Calculated properties

compound; symmetry; system; measured; method; result
brucite-type H2NiO2; -; neutral missing H atom (VH), biaxially strained by +0.75% in the (0001) plane, supercell of 45 atoms, pure-element chemical potentials; -; rev-vdW-DF2; formation energy 0.99 eV
B2 MnZn; -; Cd-on-Zn substitution (CdZn), 1 in every 16 substituted; -; PBE; substitution energy 0.74 eV
Cs2TeBr3Cl3; Fmm2; -; -; PET-OMAD-S (machine-learned potential); bulk modulus 11 GPa
WMoS4; Cm; isolated sheet, 2-layer slab; bulk WMoS4 (alloy, P63/mmc): smallest direct gap 1.85 eV (photoluminescence); HSE06@PBE; theoretical smallest direct gap 2.232 eV